Computed values

Crystal, Symmetry, Case, Functional, Remark, Result, observed
GaInN2, R-3m, at 16 GPa, PBE+D4, -, theoretical E_gap 0.96 eV, "In0.5Ga0.5N (alloy, wurtzite, P63mc): band gap 1.75 eV (film, 295 K, optical absorption)"
TeMoO6, P21/m, on the lattice of WMoO6, DFT-PBEsol, -, mean NN distance 1.854 angstrom; average nearest-neighbor distance at the 5-coordinate Te site 1.907 angstrom, -
Al2InAs3, P3m1, -, WC, -, volume 24.5 Å^3/atom, -
SnK4S4, P-43m, -0.75% biaxial strain in the (001) plane, DFT-PBE, -, m_e* 0.42 m_0, -
InAl3As4, P-43m, -, DFT-PBE, -, theoretical smallest valence-to-conduction band gap at the same k-point 1.147 eV, -
ZrGeO4, Pmn2_1, -, MS2, -, directionally averaged hole effective mass (harmonic mean) 1.826 m_0, -
NiMn2O3, P-3m1, -, SevenNet-0 (machine-learned potential), -, volume 10.7 Å^3/atom, -
Ni3PtGeSi3, Pm, +1.5% uniaxial strain along [001], DFT (LDA), -, N(E) within ~0.2 eV of E_F 0.350 states/eV per atom, -
LuYSi2O7, C2, -, DFT-PBEsol, without LO-TO splitting, highest optical phonon frequency at Γ 1073 1/cm, -
In2SeS, -, "atomically thin sheet, +1.5% biaxial strain in its plane", DFT-PBE, doubtful, ionisation energy 5.96 eV, -
BiSbS3, -, atomically thin sheet, DFT-PBE, doubtful, ionisation energy 6.10 eV, -
HfZrWC, P-6m2, -1% uniaxial strain along [0001], PET-OMat-S (machine-learned potential), -, "ΔE vs. the undeformed cell 1.194 meV/atom; uniaxial stress (+ tensile, − compressive) -2.335 GPa", -
CuPr2O4, I4/mmm, +3.6% shear strain between [100] and [001], DFT-PBEsol, -, mean NN distance 2.151 angstrom; minimum first-shell distance around O 1.955 angstrom; longest O–neighbour distance in the first coordination sphere 2.322 angstrom, -
Ga2Pt3Ti3B, Amm2, -, DFT-PBEsol, -, formation enthalpy -0.60 eV/atom, -
NbMoSe3S, P3m1, -, PBE+D3(BJ), -, formation enthalpy -0.82 eV/atom, -
HfZnCu2S4, I-4, -, DFT-PBE, -, m_e* 0.57 m_0, -
SnAuLi2, F-43m, -, rev-vdW-DF2, -, N(E) within ~0.2 eV of E_F 0.256 states/eV per atom; average Fermi velocity 10.54 10⁵ m/s, -
alpha-quartz SiO2, P3_221, -, DFT-PBE, -, lowest optical phonon frequency at Γ (imaginary shown as negative) 113.6 1/cm; average ε_∞ 2.435, electronic permittivity 2.4 (α-quartz)
Y4P2Se3, P-6m2, -, DFT-PBE, -, volume 27.0 Å^3/atom, -
SrPd2AsBi, I4mm, -, PET-MAD-S 1.6 (machine-learned potential), -, formation enthalpy -0.70 eV/atom, -
AgIn2Au3, C2/m, -, WC, -, formation enthalpy -0.07 eV/atom, -
AgNaO, F-43m, -, DFT (r2SCAN), -, volume 14.6 Å^3/atom, AgNaO (I-4m2): volume 17.37 Å³/atom (diffraction)
Al2Cd3SiO8, Cm, -, DFT-PBE, -, formation enthalpy -1.90 eV/atom, -
GaAl2InPAs3, Pm, +1.5% biaxial strain in the (001) plane, MS2, doubtful, directionally averaged hole effective mass (harmonic mean) 0.213 m_0, -
beta-NaS, P6_3/mmc, -, PBE+D3(BJ), -, m_e* 0.49 m_0, -
Zn2MgO3, P3m1, -1% biaxial strain in the (0001) plane, HSE06@PBE, -, theoretical smallest valence-to-conduction band gap at the same k-point 3.100 eV, "Zn2MgO3 (alloy, P63mc): band gap 3.99 eV (film, optical transmission)"
Al2GaScN4, P3m1, -, DFT-PBE, -, compression modulus 169 GPa, -
WNi, P4/mmm, -3.6% biaxial strain in the (001) plane, DFT-PBEsol, -, volume 12.6 Å^3/atom, -
BiInAu4, R3, -3% uniaxial strain along [0001], DFT-PBEsol, -, lattice constant a 5.634 angstrom; c-axis lattice parameter 13.16 angstrom; calculated density 15.31 g/cm3; mean NN distance 2.838 angstrom; minimum first-shell distance around In 3.021 angstrom; longest In–neighbour distance in the first coordination sphere 3.604 angstrom, -
BaSrRb2Br6, P2_1/c, -, PBE+D3(BJ), -, theoretical smallest valence-to-conduction band gap at the same k-point 4.406 eV, -
Fe2SeTe, P4mm, "-3.6% biaxial strain in the (001) plane, other dimensions held", rev-vdW-DF2, -, mean NN distance 2.421 angstrom; minimum first-shell distance around Fe 2.376 angstrom; longest Fe–neighbour distance in the first coordination sphere 2.556 angstrom, -
tetragonal TiPbO3, -, +0.8% biaxial strain in the (001) plane, DFT-PBEsol, -, perpendicular strain ε_⊥ along the (001) normal -1.971 %, -